Simulation summary

formula	space group	system	theory	result	lab value
As2 Ga7 In1 P6	Cm	aluminum dopant on a gallium site (Al<sub>Ga</sub>) (site 4 of 7), 7.14% Al doping	HSE	lattice constant a 25.83 Å; unit cell dimension b 3.939 Å; lattice constant c 6.831 Å; average distance from the dopant site to its 4 nearest neighbors 2.390 Å; per-atom volume change ΔV/V<sub>0</sub> -0.061 %	-
B1 Br2 O3 Rb1 Zn2	R32	chlorine dopant on a bromine site (Cl<sub>Br</sub>), substituted fraction x = 1/8	r²SCAN	lattice constant a 4.984 Å; lattice constant c 29.20 Å; d<sub>avg</sub> (doped site to nearest atom) 2.272 Å; per-atom volume change ΔV/V<sub>0</sub> -0.970 %	-
Ag5 La4 Sr1	P4/mmm	-	r²SCAN	lattice constant a 3.840 Å; lattice constant c 19.12 Å; calculated density 6.966 g/cm³; mean nearest-neighbour distance 3.294 Å; shortest interatomic contact 3.244 Å	-
Hf2 S4 Te2 V1	-	nitrogen dopant on a sulfur site (N<sub>S</sub>) (next to 1 Hf and 2 V) in a sheet, substituted fraction x = 1/12	r²SCAN	lattice constant a 3.541 Å; unit cell dimension b 19.25 Å; thickness excluding van der Waals radii 3.722 Å; average distance from the dopant site to its 3 nearest neighbors 1.940 Å; per-atom area change ΔA/A<sub>0</sub> -1.305 %	-
V8 Zn1	I4/mmm	-	r²SCAN	lattice constant a 8.820 Å; lattice constant c 3.084 Å	-
Zr<sub>3</sub>AlC<sub>2</sub> MAX phase	-	oxygen dopant on a carbon site (O<sub>C</sub>), 6.25% O doping	r²SCAN	lattice constant a 3.332 Å; lattice constant c 19.85 Å; average distance from the dopant site to its 6 nearest neighbors 2.341 Å; per-atom volume change ΔV/V<sub>0</sub> -0.649 %	-
SrSiO3	Pm-3m	Er substituting for Sr, 12.5% Er	GGA-PBEsol	lattice constant a 3.656 Å; average distance from the dopant site to its 12 nearest neighbors 2.551 Å; per-atom volume change ΔV/V<sub>0</sub> 0.335 %	-
SiO<sub>2</sub> (silica)	C2/c	copper dopant on a silicon site (Cu<sub>Si</sub>) (site 1 of 2), substituted fraction x = 1/12	HSE	lattice constant a 13.98 Å; unit cell dimension b 5.065 Å; lattice constant c 8.864 Å; average distance from the dopant site to its 4 nearest neighbors 1.792 Å; per-atom volume change ΔV/V<sub>0</sub> 1.883 %	-
Pd2 Pt3	I4/mmm	-	r²SCAN	lattice constant a 2.773 Å; lattice constant c 19.64 Å; calculated density 17.55 g/cm³; mean nearest-neighbour distance 2.773 Å; shortest interatomic contact 2.773 Å	-
Au1 Bi1 Pd1 Pt1	F-43m	lead dopant on a bismuth site (Pb<sub>Bi</sub>), substituted fraction x = 1/8	r²SCAN	lattice constant a 6.643 Å; average distance from the dopant site to its 8 nearest neighbors 2.875 Å; per-atom volume change ΔV/V<sub>0</sub> -0.397 %	-
VNbO4	I-4m2	-	r²SCAN	lattice constant a 3.879 Å; lattice constant c 9.675 Å	-
Ag1 Cd1 Cu1 Ge1 Se4	I-4	gold dopant on a cadmium site (Au<sub>Cd</sub>), substituted fraction x = 1/4	r²SCAN	lattice constant a 5.877 Å; lattice constant c 11.33 Å; average distance from the dopant site to its 4 nearest neighbors 2.608 Å; per-atom volume change ΔV/V<sub>0</sub> -0.836 %	-
Nb3 Ru1	Pm-3n	-	r²SCAN	lattice constant a 5.142 Å	-
ordered Sn<sub>0.125</sub>Ge<sub>0.875</sub>	Imm2	-	r²SCAN	lattice constant a 4.084 Å; unit cell dimension b 26.85 Å; lattice constant c 7.089 Å	-
Te (tellurium)	P3<sub>1</sub>21	calcium at a substitutional site (Ca<sub>Te</sub>), 5.56% Ca doping	r²SCAN	lattice constant a 4.546 Å; lattice constant c 5.911 Å; average distance from the dopant site to its 2 nearest neighbors 3.130 Å; per-atom volume change ΔV/V<sub>0</sub> -2.441 %	-
EuBi2O4Cl	P4/mmm	-	GGA-PBEsol	lattice constant a 3.872 Å; lattice constant c 8.900 Å	a = 3.881, c = 8.933 Å (diffraction)
monoclinic CaGe<sub>2</sub>O<sub>5</sub>	-	arsenic dopant on a germanium site (As<sub>Ge</sub>) (6-fold site), 25% As doping	r²SCAN	lattice constant a 6.569 Å; unit cell dimension b 8.900 Å; lattice constant c 6.977 Å; average distance from the dopant site to its 6 nearest neighbors 1.963 Å; per-atom volume change ΔV/V<sub>0</sub> 2.650 %	-
Ca5 Co1 O6	C2/m	-	r²SCAN	lattice constant a 5.754 Å; unit cell dimension b 9.995 Å; lattice constant c 5.750 Å	-
Au1 Co2 Cu3 Sn6	P312	-	r²SCAN	lattice constant a 7.071 Å; lattice constant c 5.152 Å; calculated density 9.063 g/cm³; mean nearest-neighbour distance 2.573 Å; shortest interatomic contact 2.571 Å	-
Ag2 Al1 Au5	Pbam	-	GGA-PBEsol	lattice constant a 5.604 Å; unit cell dimension b 11.18 Å; lattice constant c 4.253 Å; calculated density 15.30 g/cm³; mean nearest-neighbour distance 2.710 Å; shortest interatomic contact 2.651 Å	-
Ir1 Te3 Y4	Cmmm	lanthanum dopant on an yttrium site (La<sub>Y</sub>) (next to 2 Ir and 4 Te), substituted fraction x = 1/16	r²SCAN	lattice constant a 8.849 Å; unit cell dimension b 12.39 Å; lattice constant c 4.219 Å; average distance from the dopant site to its 6 nearest neighbors 3.125 Å; per-atom volume change ΔV/V<sub>0</sub> 0.789 %	-
Mo4 Ta1 Ti1 W2	R-3m	niobium dopant on a titanium site (Nb<sub>Ti</sub>), 25% Nb doping	r²SCAN	lattice constant a 4.491 Å; lattice constant c 43.88 Å; average distance from the dopant site to its 8 nearest neighbors 2.750 Å; per-atom volume change ΔV/V<sub>0</sub> 0.444 %	-
Co3 Hf2 Zr1	P4/mmm	copper dopant on a cobalt site (Cu<sub>Co</sub>) (14-fold site), substituted fraction x = 1/12	r²SCAN	lattice constant a 3.185 Å; lattice constant c 9.582 Å; average distance from the dopant site to its 14 nearest neighbors 2.955 Å; per-atom volume change ΔV/V<sub>0</sub> 0.504 %	-
GeC	P-6m2	Si substituting for Ge (3-fold site), 1 in 16	r²SCAN	lattice constant a 3.209 Å; lattice constant c 10.79 Å; average distance from the dopant site to its 3 nearest neighbors 1.904 Å; per-atom volume change ΔV/V<sub>0</sub> -0.769 %	-